Calculations on SnO2 (Pnma) (on the lattice of PbO2) with HSE06 (remark: without LO-TO splitting) yield a highest optical phonon frequency at Γ of 635 cm-1. Experimentally, unstrained SnO2 (P42/mnm) has a highest zone-centre phonon of 781 cm⁻¹ (Raman).
With r²SCAN, we obtain for Pt3RuCa2 (R-3m, No. 166) a B_0 of 150 GPa.
Calculations on AgNa2PO4 (I-42m, No. 121) with PBEsol yield a calculated smallest direct gap of 2.501 eV.
With MACE-MPA-0 (machine-learned potential), we obtain for Ag3Au2Sn (C2) a V/N of 18.9 Å3/atom.
With PBEsol, we obtain for Zn2P (C2/m, No. 12) a V/N of 15.5 Å3/atom.
Calculations on Hg3Cd3Se5Te (P3m1, No. 156) ((10-10) biaxial strain, ε = -1.5%) with LDA yield an energy difference ΔE with respect to the unstrained lattice of 2.654 meV atom⁻¹ and a mean in-plane normal stress in the tension-positive convention of -1.021 GPa.
Calculations on TeSe2 (R-3m, No. 166) with r²SCAN+D3(BJ) yield a V/N of 27.9 Å3/atom.
Calculations on AlMn3Cr2 (P4/mmm, No. 123) ((001) biaxial strain, ε = +3%) with r²SCAN yield a unit-cell parameter a of 2.893 Å, a c-axis lattice parameter of 8.379 Å, a mass per unit volume of 7.003 g cm⁻³, a mean nearest-neighbour distance of 2.433 Å, a shortest Cr–neighbor distance in the first coordination shell of 2.388 Å and a maximum distance from Cr to its first-shell neighbors of 2.491 Å.
Calculations on Bi2Ba3Se6 (R-3m, No. 166) (constrained to the Sr3Bi2Se6 lattice) with HSE06 yield a calculated smallest direct gap of 1.055 eV.
Calculations on ordered In0.75Al0.25P0.5Sb0.5 (Pm, No. 6) with BEEF-vdW yield a ΔE_f of -0.18 eV per atom.
Calculations on Al3Ru2Ca (P4/mmm, No. 123) with HSE06 yield a V/N of 16.3 Å3/atom.
Calculations on Al2Pt3Mo (P4/mmm, No. 123) with BEEF-vdW yield a frequency of the lowest Γ-point optical mode (negative values denote imaginary frequencies) of 46.87 cm-1.
Calculations on Rh4SiP (R-3m, No. 166) with r²SCAN+SOC yield a calculated band gap E_g of 0.00 eV.
With LAK, we obtain for InZnTi4N2 (P-6m2, No. 187) a near-Fermi-level density of states (DOS, window half-width ≈ 0.2 eV) of 0.448 states/eV per atom.
Calculations on Ba2NF (R-3m, No. 166) ((0001)-plane biaxial strain: +2.4%, cell clamped out of plane) with BLYP yield an energy difference ΔE with respect to the unstrained lattice of 10.54 meV atom⁻¹ and a mean in-plane normal stress in the tension-positive convention of 2.770 GPa.
Calculations on CoIrMnSi (F-43m, No. 216) (under 12 GPa pressure) with PBEsol yield a near-Fermi-level density of states (DOS, window half-width ≈ 0.2 eV) of 0.269 states/eV per atom, a mean Fermi velocity ⟨v_F⟩ of 5.488 10⁵ m/s, a spin polarization near the Fermi level of 81.14 % and a maximum atom-resolved spin moment of 3.206 μ_B.
Calculations on wurtzite-derived Zn2PN3 with r²SCAN yield a static ε_r of 10.4.
Calculations on ordered Cd0.25Zn0.75Se0.75Te0.25 (R3m, No. 160) with PBEsol (remark: without LO-TO splitting) yield a highest optical phonon frequency at Γ of 232 cm-1.
With r²SCAN, we obtain for FrYSe2 (R-3m) (+1.6% uniaxial strain along [11-20], other dimensions held) a calculated smallest direct gap of 2.627 eV.
With PBEsol, we obtain for AlIn5As3P3 (P3m1, No. 156) a Debye temperature (elastic) of 281.3 K.
Calculations on In2ScYN4 (Pmm2, No. 25) with evGW0@r²SCAN yield a calculated smallest direct gap of 2.447 eV.
Calculations on TiMg2O4 (P-3m1, No. 164) (under +4.5% shear between [1-100] and [0001]) with r²SCAN (remark: without LO-TO splitting) yield a highest optical phonon frequency at Γ of 773 cm-1. In the lab, unstrained TiMg2O4 (alloy, Fd-3m) shows a highest zone-centre phonon of 728 cm⁻¹ (Raman spectroscopy).
Calculations on ordered K0.25Rb0.75ClF (Amm2, No. 38) with HSE06 yield a V/N of 25.1 Å3/atom.
Calculations on FrAg3S2 (P-3m1) with HSE06 yield a calculated smallest direct gap of 3.245 eV.
With MS2, we obtain for InSc3O (Pmmm, No. 47) a ΔE_f of -1.50 eV per atom.
With PBEsol+D3, we obtain for Na2SbO3F (I4mm) (remark: without LO-TO splitting) a highest optical phonon frequency at Γ of 711 cm-1.
With PET-OMat-S (machine-learned potential), we obtain for WVB2 (Amm2, No. 38) (under 10 GPa pressure) a V/N of 9.5 Å3/atom.
Calculations on ordered CdS0.5Se0.5 (I41/amd, No. 141) ((001) biaxial strain, ε = +0.75%) with PBEsol yield a frequency of the lowest Γ-point optical mode (negative values denote imaginary frequencies) of 43.97 cm-1.
Calculations on GaPdPt2 (Fmmm, No. 69) with HSE06 yield a near-Fermi-level density of states (DOS, window half-width ≈ 0.2 eV) of 0.436 states/eV per atom.
Calculations on AgScSe2 (P3m1, No. 156) (constrained to the ScAgS2 lattice) with HSE06 yield a calculated smallest direct gap of 2.357 eV.
Calculations on La2Se2S (R-3m) with HSE06+D3(BJ) yield a calculated band gap E_g of 2.54 eV.
Calculations on AgLiSe (F-43m, No. 216) with HSEsol yield a calculated band gap E_g of 1.13 eV.